According to GGA-PBEsol, Y2Co4SiGe (Amm2, No. 38) (AFM stacking of FM (110) layers) has a V/N of 15.2 Å3/atom.
According to r²SCAN, Zr3Pd4In2 (P-3m1, No. 164) (at p = 3 GPa) has a V/N of 18.0 Å3/atom.
At the rigid-ion Morse (force field) level, rutile SnO2 (P42/mnm) shows a V/N of 12.0 Å3/atom. Measurements on it find a volume of 11.92 Å³/atom (diffraction).
At the PET-MAD-S 1.6+D3(BJ) (machine-learned potential) level, In4GaB2P7 (Imm2, No. 44) (+1% biaxial strain parallel to (010)) shows a V/N of 20.2 Å3/atom.
At the MACE-MPA-0 (machine-learned potential) level, Y3Co7Au2 (R-3m, No. 166) shows a V/N of 16.0 Å3/atom.
At the r²SCAN+rVV10 level, FeSi2 (Cmce) (at 2 GPa) shows a V/N of 12.0 Å3/atom. When FeSi2 (Cmce) at ambient pressure is measured, the volume is 12.54 Å³/atom (diffraction).
According to GGA-PBEsol, Ruddlesden–Popper Sr4Cr3O10 (-1.6% biaxial strain parallel to (001)) (remark: not the ground state) has a V/N of 11.5 Å3/atom.
At the GGA-PBEsol level, Co3Rh3Pt2 (Pmm2) shows a V/N of 13.0 Å3/atom.
According to GGA-PBEsol, ZrMoSn2S8 (C2/m, No. 12) (ε_[100] = +1.2%, uniaxial) has a V/N of 22.5 Å3/atom.
At the SG4 level, InGa5P2Sb4 (P3m1) (at 2 GPa) shows a V/N of 25.5 Å3/atom.
At the GGA-PBEsol level, VHf2TaSi4 (Pmmm, No. 47) (at p = 3 GPa) shows a V/N of 15.2 Å3/atom.
At the GGA-PBEsol level, CdPtF6 (P-31c) shows a V/N of 13.9 Å3/atom. Experimentally, CdPtF6 (R-3) has a volume of 13.82 Å³/atom (diffraction).
At the MACE-MPA-0 (machine-learned potential) level, Pb3MgTeSSe2 (C2/m) shows a V/N of 28.6 Å3/atom.
At the r²SCAN+rVV10 level, PdS2O5 (C2/c) (+1.2% biaxial strain in the (010) plane) shows a V/N of 14.1 Å3/atom.
According to r²SCAN, In3Ga3N3PAs2 (P1) (at 1.5 GPa) has a V/N of 18.3 Å3/atom.
At the PET-OMat-S (machine-learned potential) level, Co2Ag2Cu3 (R3m, No. 160) shows a V/N of 13.4 Å3/atom.